Simulation summary

MoLa2O6 (space group P21/c), neutral La self-interstitial (La_i), 36-atom simulation cell by HSEsol => calculated largest energy gap near the Fermi level 2.054 eV, calculated gap between the highest occupied and lowest unoccupied levels 1.689 eV, cell spin magnetic moment 1 Bohr magnetons, largest on-site spin moment 0.542 Bohr magnetons [lab value: undoped MoLa2O6 (I-42m): band gap = 3.65 eV (powder, absorption edge from reflection spectrum)]
Ga6AlP7 (space group I-4m2), In substituting for Ga (site 1 of 3), 8.33% In by DFT (r2SCAN) => calculated largest energy gap near the Fermi level 1.772 eV, calculated gap between the highest occupied and lowest unoccupied levels 1.772 eV
AgCsSe4 (space group P212121), neutral vacancy on the Ag sublattice (VAg), 24-atom simulation cell by hybrid DFT (HSE06) => calculated largest energy gap near the Fermi level 1.814 eV, calculated gap between the highest occupied and lowest unoccupied levels 0.000 eV [lab value: undoped AgCsSe4 (P212121): band gap = 1.63 eV (optical diffuse reflectance)]
WCl3Br (space group C2/m), Cl-site I (ICl) (2-fold site), 2.78% I doping by GW (G0W0 from r²SCAN) => calculated largest energy gap near the Fermi level 1.298 eV, calculated gap between the highest occupied and lowest unoccupied levels 1.298 eV